PBEsol+DMFT run on tetragonal HfZrRu2P2 (P-4m2, No. 115) finished: largest local d moment surviving at long times in the paramagnet = 0.120 μ_B, largest instantaneous d-shell magnetic moment = 1.453 μ_B, quasiparticle mass renormalisation = 1.064
r2SCAN run on triclinic MnCr2S4 (manganese thiochromite) (P-1, No. 2) (remark: doubtful) finished: net magnetic moment μ = 0.00 Bohr magnetons per atom; vs experimental value: MnCr2S4 (Fd-3m): saturation moment per atom = 0.1757 μB (single crystal, 1.8 K, SQUID magnetometry)
PBEsol run on tetragonal Al2Se5 (I4/m, No. 87), +1% isotropic strain within the (001) plane (remark: without LO-TO splitting) finished: top zone-centre optical mode = 401 cm^-1
r2SCAN run on orthorhombic Ba2Sc2AsP (Imma, No. 74) finished: density of states N(E) averaged over approximately E_F ± 0.4 eV = 0.878 states/eV per atom
LC-ωPBE run on cubic Na2Pt (Fm-3m, No. 225) finished: calculated direct band gap = 4.672 eV
PBEsol run on orthorhombic La3GeS2 (Immm, No. 71) finished: average volume per atom = 26.2 Å³ per atom
LAK run on tetragonal ZrNbCN (P4/mmm, No. 123) finished: average volume per atom = 12.1 Å³ per atom
r2SCAN+D3(BJ) run on cubic SrO2 (strontium peroxide) (Pa-3, No. 205) finished: softest optical mode frequency at q = 0 (negative if unstable) = 73.02 cm^-1, mean high-frequency relative permittivity = 2.974, n_avg (long-wavelength limit, mean over directions) = 1.724, birefringence Δn (n_e − n_o) = 0.000
PET-MAD-S 1.6 (machine-learned potential) run on tetragonal ZrTi3Au4 (P4mm, No. 99) finished: softest optical mode frequency at q = 0 (negative if unstable) = 55.20 cm^-1
PET-OMat-S (machine-learned potential) run on rhombohedral MgCd2WO6 (R3, No. 146) finished: arithmetic mean of the Voigt and Reuss shear moduli = 58.33 GPa, Hill Young's modulus E_H = 151.3 GPa, C11 = 237.7 GPa, C12 = 110.3 GPa, C13 = 81.12 GPa, C33 = 145.3 GPa
r2SCAN+SOC run on Ti6ZnAs2 (P-62m) finished: E_form = -0.67 eV atom⁻¹
r2SCAN run on CsKPdSi2 (P-6m2) (remark: doubtful) finished: harmonic average of the effective mass of holes over crystal directions = 0.655 m0
PET-OMat-S (machine-learned potential) run on monoclinic BeCd2Te3 (Cc, No. 9) (remark: without LO-TO splitting) finished: top zone-centre optical mode = 423 cm^-1
SCAN run on L12 PdAu3 (Pm-3m, No. 221) (remark: doubtful) finished: density of states N(E) averaged over approximately E_F ± 0.2 eV = 0.301 states/eV per atom, average v_F = 8.734 10⁵ m/s
r2SCAN run on ZrHgSe2 (R-3m) finished: effective mass of electrons = 0.35 m0
PBEsol run on cubic SrCaAuBi (F-43m, No. 216) finished: arithmetic mean of the Voigt and Reuss shear moduli = 21.79 GPa, Hill Young's modulus E_H = 56.13 GPa, C11 = 87.44 GPa, C12 = 22.45 GPa, C44 = 16.59 GPa